DFT results

We ran r²SCAN, at 300 K with vibrations on BeGaBO4 (R-3) and found that its r2SCAN volume at room temperature including vibrational effects is 9.03 Å^3/atom.
We ran r²SCAN+rVV10 on NaAlGe2Si (P3m1) and found that its net magnetic moment μ is 0.00 μ_B/atom.
When BaLaScZrO6 (C2/m) is calculated with DFT-r2SCAN, the mean atomic volume is 14.0 Å^3/atom.
When Hg2GeSe4 (I-42m) is calculated with DFT-r2SCAN, the r2SCAN-calculated ε_inf is 8.41.
We ran DFT-HSE06 on ordered Hf1.5Zr1.5N4 (Pmmn) and found that its calculated direct band gap is 0.78 eV, its density is 9.12 g/cc and its energy relative to the most stable decomposition products is 30 meV/atom.
We ran DFT-r2SCAN on Ce2GeN4 (Fd-3m) and found that its enthalpy of formation is -0.67 eV per atom.
We ran DFT-PBEsol on hexagonal tungsten carbide (P-6m2) and found that its net magnetic moment μ is 0.00 μ_B/atom.
We ran r²SCAN+U on Ca2Cu3O5 (Cmmm) and found that its maximum local magnetic moment is 0.59 μ_B and its spontaneous magnetization is 0.00 T.
When SrZn2(AsO4)2 (P21/c) is calculated with DFT-r2SCAN, the compression modulus is 63 GPa.
When Sc3IrO6 (R-3) is calculated with r²SCAN+rVV10, the density is 6.04 g/cc, the energy relative to the most stable decomposition products is 79 meV/atom and the cohesive energy is 6.81 eV per atom.
When Mg5Ga3 (I4/mcm) is calculated with DFT-r2SCAN, the density is 3.49 g/cc, the energy relative to the most stable decomposition products is 40 meV/atom, the cohesive energy is 2.26 eV per atom and the N(EF) is 0.39 per eV per atom.
We ran Boltzmann equation in r²SCAN+rVV10 on Ru2TiGe (P4/mmm) (remark: without scattering by electrons; metallic, and in good metals electrons carry most of the heat; the lattice part leaves out scattering by electrons, so may be too high) and found that its ratio of largest to smallest principal lattice thermal conductivity at room temperature from the phonon Boltzmann equation at the r²SCAN level is 1.38, its r2SCAN BTE phonon thermal conductivity κph in the direction of poorest heat conduction at room temperature is 13.96 W m-1 K-1 and its isotropically averaged lattice contribution to the thermal conductivity at room temperature (vdW-corrected r2SCAN) is 17.5 W m-1 K-1. As measured, Ru2TiGe (Fm-3m) has a thermal conductivity of 11.2 W/(m K) (polycrystal, 300 K, less the electrons' part, PPMS thermal transport).
When BiNb5O4 (P4/mmm) is calculated with DFT-r2SCAN, the enthalpy of formation is -1.60 eV per atom.
We ran G0W0@r²SCAN on Pd3Se4 (Fd-3m) (start: r²SCAN) and found that its G0W0 hole lifetime at 2 eV is 5.0 fs, its G0W0 hole inelastic mean free path at 2 eV is 1.1 nm and its G0W0 electron inelastic mean free path at 5 eV is 2.3 nm.
When Zr3B2N2 (P-6m2) is calculated with DFT-r2SCAN, the net magnetic moment μ is 0.00 μ_B/atom.
We ran r²SCAN+rVV10 on Ag6GeO4(SeO4) (I41/amd) and found that its enthalpy of formation is -0.67 eV per atom.
We ran DFT-r2SCAN on Hf3S4 (Cmmm) and found that its mean atomic volume is 18.9 Å^3/atom.
We ran DFT-r2SCAN on a (0 1 0)-oriented surface of Cu2MgIn2S5 (Cm) and found that its specific surface energy is 0.58 J/m2.
We ran r²SCAN, with independent particles on LiPt2Sn3 (P63/mmc) and found that its extinction coefficient k of the film at 193 nm is 2.21, its real part of the film's complex refractive index at 193 nm is 1.33 and its layer thickness d (OD = 3, λ = 193 nm) is 50 nm.
We ran r²SCAN+D4 on NbV (Fd-3m) and found that its mean atomic volume is 16.0 Å^3/atom.
We ran DFT-r2SCAN on Cu3AgP8 (P21/c) and found that its mean atomic volume is 16.6 Å^3/atom.
When RaCd2Sb2 (Pnma) (temperature: 600, bands: hse06, carriers: electrons, doping: 19) is calculated with phonons at Γ and the response to a field (r²SCAN+rVV10), the static relative permittivity supplied to AMSET is 24.7 and the effective polar-optical-phonon (POP) energy is 13 meV.
When a (2 0 -1)-oriented surface of CsGaSBr2 (C2/m) is calculated with DFT-r2SCAN, the valence band maximum below the vacuum level is 5.95 eV.
We ran DFT-r2SCAN on lithium phosphide (Fm-3m) and found that its calculated direct band gap is 3.97 eV.